Relaxed structures from a DFT study of InSb (F-43m) with O on 6.25% of the Sb sites (9.0×10²⁰ cm⁻³); periodic array of neutral dopants, at the undoped r2SCAN+rVV10 lattice

They can include metastable forms, forms that only their symmetry keeps from distorting, and reference structures, such as a clean host or a free molecule. Many lattices were held, and may come from another functional.

A doped cell (In16Sb15O), relaxed in r2SCAN on the undoped crystal's lattice:
{"group": "I-43m", "cell": {"a": 13.041}, "sites": [["In", "8c", 0.1037, 0.1037, 0.8963], ["In", "24g", 0.1255, 0.3719, 0.6281], ["O", "2a", 0, 0, 0], ["Sb", "6b", 0, 0, 0.5], ["Sb", "24g", 0.0003, 0.2435, 0.7565]]}
